Simulation summary

Within LAK, alpha-caustic soda (uniaxial [100] strain of -1.5%, laterally clamped) (remark: doubtful: the cells may differ in a second way, such as a distortion that only some of them made, so their differences needn't come from the stated change) is found to have a calculated band gap of 3.75 eV.

tetragonal barium metatitanate (#99) was studied in GW (G₀W₀@PBE), where its calculated band gap equals 3.32 eV. As measured, it has a band gap of 3.3 eV (tetragonal).

Within GW (G₀W₀@PBE), LaLuO3 (lanthanum lutetium oxide) (#156) (under +6.75% shear between [0001] and [1-100]) (remark: doubtful) is found to have a calculated band gap of 5.26 eV. Experiment gives LaLuO3 (Pnma) an optical gap of 5.6 eV (at an unstated temperature, on a single crystal).

MoHf2C3 (P63mc) (+4.5% uniaxial strain along [11-20], other dimensions held) was studied in DFT (PBEsol), where its calculated band gap equals 0.00 eV.

Within PBEsol0, SnTiPb2O6 (#99) is found to have a calculated band gap of 2.94 eV.

ordered Sr0.5Ca0.5O (#62) was studied in DFT-LDA, where its calculated band gap equals 3.12 eV.

γ-CuTi-type AgTi (uniaxially strained by +0.75% along [100]) was studied in DFT (PBEsol), where its calculated band gap equals 0.00 eV.

TaYBr2Cl6 (#1) (uniaxial [001] strain of +1%, laterally clamped) was studied in HSE06@PBE, where its calculated band gap equals 3.00 eV.

Within HSE06@PBE, SnHfPb2O6 (#107) is found to have a calculated band gap of 3.51 eV.

Within DFT (PBE), antiperovskite PtCr3N (antiferromagnetic order between adjacent (111) planes) is found to have a calculated band gap of 0.00 eV.

Within HSE06@PBE, a sheet of As4S3Se3 (on the lattice of Sb4S3Se3) is found to have a calculated band gap of 1.02 eV.

Within WC, Sn2NiCu4Ag (#160) (at a pressure of 2 GPa) is found to have a calculated band gap of 0.00 eV.

YGa2AlN4 (Pm) (-2.4% biaxial strain in the (001) plane) was studied in HSE06@PBE, where its calculated band gap equals 3.05 eV.

Sc2AlN3 (Immm) (on the lattice of Sc2GaN3) was studied in DFT (PBEsol), where its calculated band gap equals 0.50 eV.

ZnMg2Cl6 (#12) was studied in DFT-LDA, where its calculated band gap equals 4.35 eV.

Within HSE06@PBE, InGa5N6 (Cm) is found to have a calculated band gap of 2.45 eV.